DFT results

r2SCAN+rVV10 gives ThOsBr (P-3m1) a cell volume per atom of 28.2 Å³ per atom.

DFT-r2SCAN gives Co2MnIn intermetallic (#225) a cell volume per atom of 13.8 Å³ per atom.

DFT-PBE predicts that CaGe2F6 (#58) has a cell volume per atom of 25.0 Å³ per atom.

DFT-r2SCAN predicts that Na2La2C3N12 (#12) has a cell volume per atom of 14.9 Å³ per atom.

DFT-r2SCAN gives the thallium gold chloride TlAuCl2 (#67) a cell volume per atom of 29.6 Å³ per atom.

DFT-PBE gives TaSiAs (#129) a cell volume per atom of 16.3 Å³ per atom. In experiments on it, the volume is 16.03 Å³/atom (diffraction).

DFT-r2SCAN gives Na4SeS (#123) a cell volume per atom of 24.5 Å³ per atom.

r2SCAN0 predicts that the rubidium lithium chloride RbLiCl2 (#63) has a cell volume per atom of 26.6 Å³ per atom.

DFT-r2SCAN predicts that the calcium cobalt antimonide CaCo2Sb2 (#139) has a cell volume per atom of 20.0 Å³ per atom.

DFT-PBEsol gives Ba6La2Au3 (R-3m) a cell volume per atom of 45.1 Å³ per atom.

DFT-PBE gives the lithium magnesium germanide Li8MgGe (#115) a cell volume per atom of 18.4 Å³ per atom.

r2SCAN+rVV10 gives SnBa3Se3Cl2 (#193) a cell volume per atom of 29.3 Å³ per atom.

DFT-r2SCAN predicts that Sr2GeTcO6 (#14) has a cell volume per atom of 11.7 Å³ per atom.

DFT-r2SCAN gives the lanthanum tantalum oxide LaTaO4 (#63) a cell volume per atom of 14.2 Å³ per atom. When LaTaO4 (Cmc21) is measured, the volume is 13.63 Å³/atom (diffraction).

DFT-r2SCAN gives Rh3Ga (Pm-3m) a cell volume per atom of 13.8 Å³ per atom.

DFT-PBE predicts that CoPt3 intermetallic (#194) has a cell volume per atom of 14.7 Å³ per atom. Experiment gives CoPt3 (Pm-3m) a volume of 14.06 Å³/atom (diffraction).